Within PBEsol+DMFT, orthorhombic TaCrFe₂Ir₁₂ (space group #25) (remark: not the ground state) is found to have a max. long-lived d moment (PM state) of 1.976 μ_B, a largest instantaneous d-shell magnetic moment of 2.500 μ_B and a ratio of the quasiparticle effective mass to the band mass of 2.210.
Al at the Ge position (site 9 of 11) in triclinic SnGe₁₁ (space group #1) (1 out of 33) was studied in optPBE-vdW, where its density of states within about 0.4 eV of the Fermi energy equals 0.129 states/eV per atom.
Within mBEEF, Li at the Ag position in delafossite silver indium oxide (1 out of 7) is found to have a calculated maximum bandgap in the neighbourhood of the Fermi energy of 0.918 eV and a calculated HOMO-LUMO gap of 0.918 eV. In the lab, AgInO2 (R-3m) shows an optical gap of 2.1 eV (from a Tauc plot, at an unstated temperature, by diffuse reflectance, on a powder).
Within PBEsol, a neutral Nb interstitial in rhombohedral Ti₂TaNbC₃ (space group #160) (28-atom supercell) (remark: doubtful: the cell, or its vacuum, may be too small for this result) is found to have a density of states within about 0.4 eV of the Fermi energy of 0.406 states/eV per atom.